Relaxed structures from a DFT study of β-Ga2O3 (C2/m) with Se on 4.17% of the Ga sites (1.6×10²¹ cm⁻³); periodic array of neutral dopants, site beside 4 O, at the undoped r2SCAN lattice

They can include metastable forms, forms that only their symmetry keeps from distorting, and reference structures, such as a clean host or a free molecule. Many lattices were held, and may come from another functional.

A doped cell (23 Ga, 36 O and 1 Se atoms), relaxed in r2SCAN on the undoped crystal's lattice:
60
Lattice="4.7396 4.5596 5.6432 -4.7396 4.5596 -5.6432 -7.5168 4.5596 5.6385" pbc="T T T"
Ga -4.062 4.627 -3.993
O -3.579 4.59 -2.207
Ga -6.836 7.604 -1.659
O -5.842 6.085 -1.371
Ga -3.965 6.035 -0.965
O -2.053 3.064 -0.357
O -2.035 6.064 -0.35
O -8.167 7.604 -0.347
O -10.226 9.125 0.346
O -4.117 4.554 0.367
O -4.087 7.59 0.394
Ga -2.243 4.528 1.049
Ga -8.335 6.085 1.038
Ga -8.359 9.126 1.044
Ga -2.197 1.526 1.075
Ga -2.185 7.593 1.052
O -0.359 1.516 1.332
O -0.301 4.524 1.444
O -6.434 6.077 1.357
O -0.276 7.604 1.391
O -6.447 9.133 1.39
Ga -5.457 7.603 1.634
Ga -5.454 4.56 1.675
Ga 0.742 6.106 1.682
Se 1.038 3.312 1.838
O -2.608 3.045 2.223
O -2.519 6.054 2.195
O -8.7 7.604 2.216
O -2.583 9.105 2.203
O -8.736 10.681 2.187
O -4.885 7.591 3.348
O -4.948 4.545 3.431
O -4.944 10.654 3.437
O 1.171 6.072 3.466
O 1.051 3.065 3.616
Ga -2.071 6.075 3.97
Ga -8.207 7.601 3.995
Ga -2.073 9.121 3.957
Ga -8.226 10.636 3.961
O -7.209 6.078 4.217
O -1.091 4.558 4.295
O -1.081 7.599 4.262
O -7.213 9.128 4.266
O -7.225 12.152 4.263
Ga -5.291 6.082 4.539
Ga -5.268 9.103 4.517
Ga 0.825 7.616 4.569
Ga -5.323 12.161 4.62
Ga 0.787 4.617 4.728
O 2.697 4.543 5.282
O -3.387 6.046 5.274
O -3.386 9.154 5.267
O -5.361 7.595 5.755
O 0.65 6.095 6.027
O -5.477 10.637 5.993
Ga -3.552 7.601 6.604
O -1.677 7.592 7.003
Ga -0.694 6.08 7.32
O -3.903 9.098 7.828
Ga -3.474 9.121 9.621

A doped cell (23 Ga, 36 O and 1 Se atoms), relaxed in r2SCAN on the undoped crystal's lattice:
60
Lattice="4.7396 4.5596 5.6432 -4.7396 4.5596 -5.6432 -7.5168 4.5596 5.6385" pbc="T T T"
Ga -4.048 4.552 -3.974
O -3.541 4.562 -2.211
Ga -6.818 7.599 -1.69
O -5.813 6.087 -1.403
Ga -3.922 6.087 -1.06
O -2.041 3.04 -0.356
O -8.153 7.599 -0.38
O -2.052 6.084 -0.342
O -4.102 4.556 0.332
O -4.107 7.599 0.344
O -10.225 9.122 0.367
Ga -2.223 1.523 1.039
Ga -2.223 4.556 1.039
Ga -8.312 6.128 0.975
Ga -8.312 9.071 0.975
Ga -2.237 7.599 1.065
O -0.322 1.504 1.368
O -0.322 4.575 1.368
O -6.429 6.08 1.393
O -0.328 7.599 1.402
O -6.429 9.119 1.393
Ga 0.638 3.04 1.67
Ga -5.37 4.601 1.675
Ga 0.692 6.087 1.669
Ga -5.414 7.599 1.681
O -2.596 3.04 2.195
O -2.609 6.072 2.198
O -8.695 7.599 2.178
O -2.609 9.126 2.198
O -8.652 10.72 2.225
O 1.201 3.04 3.419
O -4.964 4.554 3.446
O 1.199 6.077 3.433
O -4.964 10.644 3.446
O -4.923 7.599 3.459
Ga -2.084 6.063 3.953
Ga -8.243 7.599 3.961
Ga -2.084 9.136 3.953
Ga -8.197 10.637 4.067
O -1.073 4.552 4.241
O -7.217 6.088 4.238
O -7.217 9.11 4.238
O -1.125 7.599 4.312
O -7.212 12.159 4.301
Ga 0.817 4.552 4.583
Ga -5.307 6.072 4.593
Ga 0.81 7.599 4.583
Ga -5.307 9.127 4.593
Ga -5.306 12.159 4.59
O -3.425 5.909 5.229
O -3.425 9.29 5.229
O 2.688 4.555 5.301
O 0.638 6.084 5.975
O -5.54 7.599 5.998
O -5.485 10.636 6.01
Se -3.546 7.599 6.778
O -1.647 7.599 7.157
Ga -0.631 6.038 7.318
O -3.912 9.038 7.868
Ga -3.458 9.121 9.71

A doped cell (23 Ga, 36 O and 1 Se atoms), relaxed in r2SCAN on the undoped crystal's lattice:
60
Lattice="4.7396 4.5596 5.6432 -4.7396 4.5596 -5.6432 -7.5168 4.5596 5.6385" pbc="T T T"
Ga -3.964 4.523 -3.973
O -3.548 4.575 -2.187
Ga -6.833 7.599 -1.668
O -5.798 6.089 -1.426
Ga -3.929 6.049 -0.959
O -8.153 7.599 -0.37
O -2.041 3.04 -0.343
O -2.045 6.081 -0.341
O -10.2 9.107 0.337
O -4.122 4.551 0.369
O -4.093 7.599 0.359
Ga -8.326 6.078 1.029
Ga -8.326 9.121 1.029
Ga -2.258 1.499 1.05
Ga -2.258 4.581 1.05
Ga -2.179 7.599 1.067
O -0.342 1.366 1.284
O -0.342 4.713 1.284
O -6.422 6.086 1.34
O -6.422 9.113 1.34
O -0.275 7.599 1.411
Ga -5.474 4.554 1.677
Ga 0.776 6.116 1.67
Ga -5.431 7.599 1.652
Se 0.374 3.04 1.952
O -2.578 3.04 2.196
O -2.591 6.088 2.213
O -8.708 7.599 2.196
O -2.591 9.11 2.213
O -8.701 10.63 2.2
O -4.962 4.558 3.432
O -4.9 7.599 3.379
O -4.962 10.641 3.432
O 1.304 3.04 3.547
O 1.192 6.064 3.457
Ga -2.078 6.078 3.975
Ga -8.215 7.599 3.975
Ga -2.078 9.121 3.975
Ga -8.226 10.634 3.974
O -1.059 4.55 4.217
O -7.216 6.079 4.228
O -7.216 9.119 4.228
O -1.076 7.599 4.253
O -7.237 12.159 4.277
Ga -5.295 6.107 4.58
Ga 0.822 7.599 4.587
Ga -5.295 9.092 4.58
Ga -5.316 12.159 4.59
Ga 0.81 4.59 4.684
O 2.695 4.558 5.302
O -3.387 6.033 5.276
O -3.387 9.165 5.276
O -5.386 7.599 5.843
O 0.617 6.088 6.012
O -5.461 10.652 5.98
Ga -3.651 7.599 6.681
O -1.723 7.599 7.009
Ga -0.735 6.085 7.321
O -3.961 9.129 7.843
Ga -3.487 9.124 9.617

A doped cell at another concentration (11 Ga, 18 O and 1 Se atoms), relaxed in r2SCAN on the undoped crystal's lattice:
30
Lattice="-1.3886 0 5.6408 6.1282 4.5596 0.0024 -6.1282 4.5596 -0.0024" pbc="T T T"
O 2.241 2.971 0.12
O -4.131 4.555 0.344
O 2.048 6.09 0.363
Ga -2.144 7.575 0.983
Ga -2.191 1.536 1.063
Ga -2.317 4.563 1.067
O -0.373 1.519 1.442
O -0.269 7.618 1.362
O -0.493 4.721 1.648
Se 0.853 3.453 1.667
Ga -5.465 4.631 1.656
Ga 0.759 6.149 1.698
O 3.566 4.524 2.17
O -2.642 6.117 2.208
O -2.628 3.046 2.251
O 1.1 3.066 3.359
O -4.946 4.551 3.422
O 1.205 6.091 3.468
Ga 4.072 4.551 3.936
Ga -2.083 3.031 4.013
Ga -2.053 6.044 3.952
O -1.073 7.579 4.237
O -1.085 1.512 4.272
O -1.07 4.537 4.4
Ga 0.822 1.467 4.577
Ga 0.866 4.589 4.634
Ga 0.824 7.606 4.598
O 2.751 4.586 5.243
O -3.429 3.062 5.32
O -3.371 6.006 5.262

A doped cell at another concentration (11 Ga, 18 O and 1 Se atoms), relaxed in r2SCAN on the undoped crystal's lattice:
30
Lattice="-1.3886 0 5.6408 6.1282 4.5596 0.0024 -6.1282 4.5596 -0.0024" pbc="T T T"
O 2.151 3.04 0.283
O -4.094 4.565 0.376
O 2.034 6.074 0.379
Ga -2.256 1.491 1.085
Ga -2.256 4.589 1.085
Ga -2.173 7.599 1.101
Se 0.505 3.04 1.199
O -0.274 7.599 1.409
O -0.388 1.377 1.591
O -0.388 4.703 1.591
Ga -5.37 4.521 1.716
Ga 0.758 6.118 1.719
O -2.605 6.099 2.249
O -2.545 3.04 2.251
O 3.523 4.54 2.251
O 1.151 3.04 3.441
O -4.877 4.52 3.473
O 1.251 6.119 3.476
Ga -2.057 3.04 4.033
Ga 4.051 4.557 4.01
Ga -2.077 6.082 4.008
O -1.066 7.599 4.278
O -1.075 1.501 4.352
O -1.075 4.578 4.352
Ga 0.875 1.523 4.505
Ga 0.875 4.556 4.505
Ga 0.831 7.599 4.651
O -3.416 3.04 5.344
O 2.726 4.573 5.323
O -3.402 6.066 5.32

A doped cell at another concentration (11 Ga, 18 O and 1 Se atoms), relaxed in r2SCAN on the undoped crystal's lattice:
30
Lattice="-1.3886 0 5.6408 6.1282 4.5596 0.0024 -6.1282 4.5596 -0.0024" pbc="T T T"
O 2.061 3.04 0.258
O -4.107 4.534 0.373
O 2.021 6.105 0.376
Ga -2.244 1.501 1.055
Ga -2.244 4.578 1.055
Ga -2.265 7.599 1.073
O -0.328 1.377 1.231
O -0.328 4.702 1.231
O -0.333 7.599 1.422
Ga -5.415 4.516 1.698
Ga 0.713 6.123 1.701
Se 0.331 3.04 2.027
O -2.613 3.04 2.207
O 3.523 4.564 2.227
O -2.605 6.075 2.225
O 1.38 3.04 3.504
O -4.963 4.574 3.468
O 1.165 6.065 3.471
Ga -2.098 3.04 3.989
Ga 4.021 4.561 3.995
Ga -2.107 6.078 3.993
O -1.07 1.522 4.193
O -1.07 4.558 4.193
O -1.109 7.599 4.29
Ga 0.806 7.599 4.603
Ga 0.799 1.503 4.707
Ga 0.799 4.577 4.707
O -3.425 3.04 5.299
O 2.702 4.589 5.307
O -3.426 6.05 5.304

A doped cell at another concentration (11 Ga, 18 O and 1 Se atoms, net moment 1 μB), relaxed in r2SCAN on the undoped crystal's lattice:
30
Lattice="-1.3886 0 5.6408 6.1282 4.5596 0.0024 -6.1282 4.5596 -0.0024" pbc="T T T"
O 2.228 3.043 0.063
O -4.091 4.548 0.34
O 2.037 6.095 0.34
Ga -2.246 4.606 1.039
Ga 3.877 6.031 1.041
Ga -2.219 7.6 0.996
O -0.294 7.6 1.358
O -0.4 4.819 1.534
O -0.408 1.253 1.563
Se 0.263 3.03 1.614
Ga -5.34 4.474 1.697
Ga 0.784 6.162 1.697
O -2.615 3.039 2.209
O 3.463 4.524 2.189
O -2.66 6.114 2.185
O 1.025 3.038 3.195
O -4.889 4.537 3.466
O 1.237 6.101 3.465
Ga 4.066 4.567 3.928
Ga -2.064 6.076 3.926
Ga -2.096 3.041 3.982
O -1.065 7.601 4.213
O -1.088 1.525 4.302
O -1.086 4.557 4.287
Ga 0.834 1.511 4.576
Ga 0.834 4.568 4.571
Ga 0.829 7.599 4.618
O 2.747 4.611 5.236
O -3.383 6.033 5.232
O -3.381 3.04 5.344

A doped cell (23 Ga, 36 O and 1 Se atoms, net moment 1 μB), relaxed in r2SCAN on the undoped crystal's lattice:
60
Lattice="4.7396 4.5596 5.6432 -4.7396 4.5596 -5.6432 -7.5168 4.5596 5.6385" pbc="T T T"
Ga -3.971 4.52 -3.974
O -3.554 4.574 -2.188
Ga -6.847 7.599 -1.668
O -5.807 6.091 -1.433
Ga -3.941 6.048 -0.962
O -8.164 7.599 -0.37
O -2.046 3.04 -0.343
O -2.055 6.082 -0.347
O -10.21 9.106 0.334
O -4.13 4.55 0.365
O -4.102 7.599 0.353
Ga -2.266 1.498 1.05
Ga -2.266 4.581 1.05
Ga -8.337 6.077 1.026
Ga -8.337 9.121 1.026
Ga -2.19 7.599 1.061
O -0.354 1.363 1.298
O -0.354 4.717 1.298
O -6.433 6.085 1.337
O -6.433 9.114 1.337
O -0.284 7.599 1.407
Ga -5.442 7.599 1.643
Ga -5.483 4.554 1.673
Ga 0.769 6.119 1.67
Se 0.391 3.04 1.927
O -2.581 3.04 2.195
O -2.604 6.09 2.207
O -8.716 7.599 2.194
O -2.604 9.109 2.207
O -8.711 10.631 2.195
O -4.97 4.557 3.427
O -4.906 7.599 3.366
O -4.97 10.642 3.427
O 1.274 3.04 3.538
O 1.186 6.065 3.456
Ga -2.084 6.077 3.968
Ga -8.222 7.599 3.972
Ga -2.084 9.121 3.968
Ga -8.234 10.633 3.97
O -1.068 4.548 4.21
O -7.223 6.079 4.229
O -1.084 7.599 4.247
O -7.223 9.12 4.229
O -7.246 12.159 4.271
Ga -5.298 6.109 4.571
Ga 0.815 7.599 4.586
Ga -5.298 9.09 4.571
Ga -5.326 12.159 4.587
Ga 0.798 4.591 4.681
O 2.684 4.557 5.296
O -3.391 6.028 5.27
O -3.391 9.17 5.27
O -5.382 7.599 5.826
O 0.609 6.089 6.008
O -5.47 10.652 5.977
Ga -3.658 7.599 6.672
O -1.731 7.599 7.004
Ga -0.744 6.086 7.316
O -3.971 9.127 7.839
Ga -3.494 9.125 9.614
